compound; symmetry; case; functional; remark; V/N [Å3/atom]; observed
CoPtNiSi3; Pmm2; -0.5% biaxial strain in the (100) plane; PET-OMat-S (machine-learned potential); doubtful: it relaxed to a cell whose proportions differ from the given one's by over 8%; 13.8; -
Cu₂CdSnSeTe₃; Cm; -3% [100] uniaxial strain; PBEsol; -; 27.8; -
Cd2HgZnTe4; Cm; -; PBEsol; -; 32.6; -
CsMnVF6; P312; -; r2SCAN; -; 18.7; -
Lu₃CAs; Cmcm; -; r2SCAN+SOC; -; 19.7; -
ordered PbSn₂Zn₀.₅Cd₀.₅Te₄; Fmmm; -; r2SCAN; -; 31.3; -
CsPbI2Br; Pmmm; -; r2SCAN; -; 46.0; CsPbI2Br (P21/m): volume 48.16 Å³/atom (295 K, diffraction)
La₃Ru₂Ge₃; C2/m; -; PET-OMat-S (machine-learned potential); -; 23.7; -
BaAl₂ZrO₆; P4/mmm; P = 10 GPa; r2SCAN; -; 10.0; -
Nb₃PbC; Cmcm; -; PBEsol; -; 16.6; -
Nb₄W₂CoAl; R-3m; -; r2SCAN; -; 16.4; -
Li₇Nb₁₂N₂₄; P-1; -; r2SCAN; -; 12.1; -